Simulation summary

Formula	Space group	Case	Method	Remark	Result	lab value
KLaTi2O6	P4/mmm	N substituting for O (site 3 of 3), 8.33% N	SCAN	-	net μ_spin per cell 1 μB; maximum atom-resolved spin moment 0.562 μB	-
TlTaSe3	Pnma	(010) surface, 3.6 Å film	DFT-HSE06	-	electron affinity χ 4.7 eV	-
AmCl₃	P6₃/m, No. 176	neutral Liᵢ, 24-atom supercell	DFT-PBEsol	doubtful	mean density of states in a window of roughly ±0.4 eV centred on EF 1.640 states/eV per atom; spin polarization ratio near the Fermi energy 100 %	-
Sc2Te3	P21/m	(010) surface, 6.1 Å film	DFT-PBEsol	-	electron affinity χ 4.4 eV	-
ScMnRuSi₂ (100)	I4̄m2, No. 119	7.7 Å thick film	DFT-r2SCAN	-	mean nearest-neighbour distance 2.464 Å; distance between the top and bottom atomic planes of the slab 6.091 Å; shortest interatomic contact 2.344 Å	-
tetragonal SrTiO3	I4/mcm	Na substituting for Ti, 1 in 8	DFT-PBEsol	doubtful: the moment doesn't fit the electron count, so bands are partly filled on this k-mesh	net μ_spin per cell 1.45 μB; maximum atom-resolved spin moment 0.202 μB	-
BeHgS₂ (112̄0)	R3m, No. 160	7.5 Å thick film	DFT (LDA)	-	electron affinity χ 4.5 eV	-
TiBi₄	P4/mcc, No. 124	-	DFT-PBEsol	-	wavenumber of the lowest-lying optical phonon at the Brillouin zone centre (negative if imaginary) 24.39 cm^-1	-
Ti₂Si₃	Fmmm, No. 69	vanadium atom occupying a Ti lattice site (11-fold site), site fraction 1/12	DFT-r2SCAN	-	substitutional energy 1.2 eV	-
Sr₂Mg₂ZnCu₃Si₄	Cm, No. 8	-	DFT-r2SCAN	-	enthalpy of formation -0.3 eV/atom	-
Sc₃PdAg₂ (101)	P4/mmm, No. 123	9.5 Å thick film	DFT-HSE06	-	theoretical band gap 0.0 eV	-
BaSr₂O₃ (100)	Immm, No. 71	3.7 Å thick film	HISS	-	electron affinity χ 0.9 eV	-
ScPdIn₅	P4/mmm, No. 123	Ta_Sc, site fraction 1/4	WC	-	mean density of states in a window of roughly ±0.4 eV centred on EF 0.468 states/eV per atom	-
ScCoPdAl	F4̄3m, No. 216	-	SevenNet-l3i5 (machine-learned potential)	-	G_Hill 24.56 GPa; E_VRH 69.77 GPa; C11 162.6 GPa; C12 137.3 GPa; C44 38.29 GPa; Poisson's ratio (Voigt–Reuss–Hill average) 0.420	-
BaSr₃Zn₂ (110)	C2/m, No. 12	4.3 Å thick film	HSEsol	-	theoretical band gap 0.0 eV	-
TiNi₇	P6̄m2, No. 187	-	DFT-HSE06	-	mean density of states in a window of roughly ±0.4 eV centred on EF 0.363 states/eV per atom; spin polarization ratio near the Fermi energy -30.79 %; maximum atom-resolved spin moment 0.987 μB	-
CaAl2B2O7	R32	-	DFT-r2SCAN	-	unit-cell edge length a 4.802 Å; unit-cell edge length c 23.60 Å	-
LiAuH2	R-3m	-	rev-vdW-DF2	doubtful: it includes the strain energy of another functional's geometry	enthalpy of formation -0.3 eV/atom	-
ScAuZn	P6̄2m, No. 189	-	DFT-r2SCAN	doubtful: the k-mesh, or the interpolation on it, may be too coarse	unit-cell edge length a 7.423 Å; unit-cell edge length c 3.382 Å	-
IrRh₃	-	(111) slab, ≈11 Å thick, Ir → Sb substitution at the outermost Ir sites	DFT-HSE06	-	work function Φ 4.8 eV	-
TiSTe	R3̄m, No. 166	2D slab, 2L	rVV10	-	mean density of states in a window of roughly ±0.2 eV centred on EF 0.615 states/eV per atom	-
LaRhAsO	P4/nmm, No. 129	-	r2SCAN-L	-	mean density of states in a window of roughly ±0.2 eV centred on EF 0.580 states/eV per atom	-
HfScZr6Sb4P4	Cm	-	DFT-r2SCAN	-	enthalpy of formation -1.3 eV/atom	-
scheelite-type SrMoO4	I41/a	-	MS1	-	theoretical widest band gap in the vicinity of the Fermi level 4.061 eV; theoretical HOMO-LUMO energy gap ΔEHL 4.061 eV	-
Mg₂Cd₃STe₄ (112̄0)	R3m, No. 160	4.5 Å thick film	DFT-PBEsol	-	electron affinity χ 3.3 eV	-
ZnP2	Pna21	-	DFT-PBEsol	-	orientationally averaged effective hole mass (harmonic average) 0.385 m_0	ZnP2 (P21/c): hole mass = 4.27 m_e (along a, exciton reflectivity and transmission spectra)
Ru5Ni2	R-3m	(10-11) surface, 11.4 Å film	DFT-r2SCAN	-	work function Φ 4.7 eV	-
In₂Ga₂As₃Sb (010)	Cm, No. 8	10.6 Å thick film	DFT-r2SCAN	-	surface energy σ 0.5 J/m2	-
GaSiTe₄	I4̄, No. 82	Br_Te, site fraction 1/20	DFT-r2SCAN	-	substitutional energy -1.1 eV	-
In3Al2NP4	Cm	neutral In vacancy (next to 4 P), 30-atom cell	BLYP+D3	-	net μ_spin per cell 1 μB; maximum atom-resolved spin moment 0.378 μB	-
MoCo₂Al (110)	P4/mmm, No. 123	3.8 Å thick film	DFT-HSE06	doubtful: it includes the strain energy of another functional's geometry	surface energy σ 2.8 J/m2	-
Pt₈In₂P	Cmmm, No. 65	Pb_In, site fraction 1/6	HSE12s	-	mean density of states in a window of roughly ±0.4 eV centred on EF 0.312 states/eV per atom	-